Calculated properties

At the PET-MAD-S 1.6 (machine-learned potential) level, TiVSi2C4 (Pm) shows a cell volume per atom of 11.3 A^3/atom. According to r2SCAN+D3(BJ)-ATM, ordered Ge0.5Si2.5N4 (F-43m) (under uniaxial strain of +0.8% in the [111] direction) has a cell volume per atom of 8.5 A^3/atom. According to r2SCAN+D3(BJ)+SOC, HgSnAs2 (I-42d) has a cell volume per atom of 27.9 A^3/atom. When unstrained MnAlGe (P4/nmm) is measured, the volume is 15.15 Å³/atom (diffraction). According to r2SCAN, C38-type manganese aluminum germanide (under uniaxial strain of -1% in the [001] direction) has a cell volume per atom of 14.8 A^3/atom. According to PET-OMAD-S (machine-learned potential), Sc2S2Te (Immm) has a cell volume per atom of 24.1 A^3/atom. Experimentally, NiAs2 (Pa-3) has a volume of 16.01 Å³/atom (diffraction). At the r2SCAN level, cubic nickel diarsenide shows a cell volume per atom of 15.8 A^3/atom. At the r2SCAN level, DyNi2O6 (P-31m) shows a cell volume per atom of 10.6 A^3/atom. According to PBEsol, CdAsP (P3m1) has a cell volume per atom of 19.6 A^3/atom. At the PBEsol level, SrNi2In3 (P6/mmm) shows a cell volume per atom of 20.6 A^3/atom. According to optB88-vdW, MgHfIrZn (F-43m) has a cell volume per atom of 16.7 A^3/atom. At the SevenNet-0 (machine-learned potential) level, ordered LiGaSe1.5S0.5 (C2) shows a cell volume per atom of 23.3 A^3/atom. At the GFN1-xTB (tight binding) level, ordered Sn0.5Ge0.5 (R-3m) (biaxial ε_∥ = -1%, (0001) plane) shows a cell volume per atom of 28.3 A^3/atom.